- titanium monoselenide (TiSe) (space group #194): GGA-PBEsol (remark: doubtful) mean Fermi speed 2.538 10⁵ m/s
- Ti2CS MAX phase, neutral Ti-site vacancy, 32-atom cell, from the pure elements: r²SCAN E_form 4.58 eV
- GeSn3O8 (space group #10): PBE+D3 formation energy -1.50 eV atom⁻¹
- KAgCu6O4 (space group #166): GGA-PBEsol maximum zone-centre phonon frequency ω_max of the modelled cell 713.0 1/cm, VRH shear modulus G 3.72 GPa, VRH-averaged elastic modulus E 10.97 GPa, elastic modulus C11 94.61 GPa, elastic modulus C12 83.66 GPa, elastic modulus C13 71.70 GPa
- Sc2In2AlN5 (space group #44): GGA-PBE (remark: without LO-TO splitting) highest optical phonon frequency at Γ 635 1/cm
- Sn3SiS8 (space group #5): r²SCAN (remark: doubtful) hole effective mass (harmonic mean over directions) 2.878 m₀
- (1 0 0)-oriented Hf2Ni2Al surface (space group #127), 7.0 Å film: GGA-PBE average nearest-neighbor distance 2.564 Å, z_max − z_min of the slab's atomic positions 5.553 Å, shortest interatomic contact 2.496 Å
- Mg2ZnSi2 (space group #13): GGA-PBEsol N(E) within ~0.2 eV of E_F 0.258 states/eV per atom
- InAl5N6 (space group #8), substitutional Ga impurity at the Al site (site 4 of 5), 1 in 10: DFT-LDA energy of substitution 1.84 eV
- M'-yttrium tantalate: RPBE calculated largest spacing between adjacent energy levels near the Fermi level 4.102 eV, calculated ε(lowest unoccupied) − ε(highest occupied) 4.102 eV [experiment: optical gap = 5.1 eV (at an unstated temperature, from absorption and luminescence, on a powder)]
- scheelite-type PbWO4 (space group I41/a): GGA-PBE volume per atom 15.7 A^3/atom [experiment: volume = 14.91 Å³/atom (1 K, diffraction)]
- K3NaH4 (space group #221): PBEsol+D3 (remark: doubtful: the cell and its end members may not have kept one structure) ΔH_mix relative to NaH (Fm-3m) and KH (Fm-3m) 34.81 meV/atom